| compound | symmetry | case | theory | result | experiment |
|---|---|---|---|---|---|
| barium aluminum oxide | P6322, No. 182 | - | B3PW91 | theoretical smallest direct gap 6.132 eV | BaAl2O4 (P63): optical gap 6.5 eV (roughly, at 10 K, by ultraviolet excitation spectroscopy, on a powder) |
| elemental selenium | C2/c, No. 15 | - | rev-vdW-DF2 | theoretical smallest direct gap 0.483 eV | Se (P3221): smallest direct gap 1.95 eV (at an unstated temperature) |
| Sn3TiS7Se | R3m, No. 160 | +1% uniaxial deformation along [0001] | PBEsol | theoretical smallest direct gap 0.426 eV | - |
| C2H9N4O4As | Cc, No. 9 | - | HSE06+D3(BJ) | theoretical smallest direct gap 6.482 eV | - |
| Ti2HfBa3O9 | Amm2, No. 38 | biaxial ε∥ = -1.5%, (010) plane | r²SCAN | theoretical smallest direct gap 3.241 eV | - |
| TiCaN2O8 | P-3, No. 147 | - | PBEsol | theoretical smallest direct gap 2.304 eV | - |
| C6H14O5 | C2 | at 6 GPa | DD-r2SCANH | theoretical smallest direct gap 9.989 eV | - |
| ordered Cd0.25Hg0.75Te | Pmn21, No. 31 | - | HSE06 | theoretical smallest direct gap 0.324 eV | - |
| ordered Sn0.2Ge0.8Se0.8Te0.2 | R3m, No. 160 | - | HSE06 | theoretical smallest direct gap 0.635 eV | - |
| germanium(II) fluoride | P4/nmm, No. 129 | - | TASK | theoretical smallest direct gap 4.916 eV | - |
| magnesium tetraboride | Pnma, No. 62 | biaxial ε∥ = +2.4%, (001) plane | HSE06 | theoretical smallest direct gap 0.907 eV; hole mass (harmonic mean over directions) 0.202 m_e; energy relative to the unstrained cell 9.759 meV/atom; mean in-plane stress, positive in tension 7.296 GPa | - |
| pentacene | P-1, No. 2 | under an applied pressure of 2 GPa | r2SCAN+D4 | theoretical smallest direct gap 0.362 eV | C22H14 (P-1) at ambient pressure: optical gap 1.84 eV (single crystal, 20 K, transmission EELS) |
| ordered In0.8Al0.2P0.6As0.4 | I-4m2, No. 119 | - | PBEsol | theoretical smallest direct gap 0.576 eV | - |
| LaAuO3 | Ama2 | - | HSE06 | theoretical smallest direct gap 3.483 eV | - |
| scheelite-type lutetium vanadate | - | under +1.5% shear between [001] and [100] | HSE06 | theoretical smallest direct gap 4.136 eV | LuVO4 (I41/amd): optical gap 3.76 eV (at an unstated temperature, by optical absorption, on a single crystal) |
| Sr2AlGaSn2H2 | P3m1 | on the lattice of Ba2AlGaSn2H2 | HSE06 | theoretical smallest direct gap 0.935 eV | - |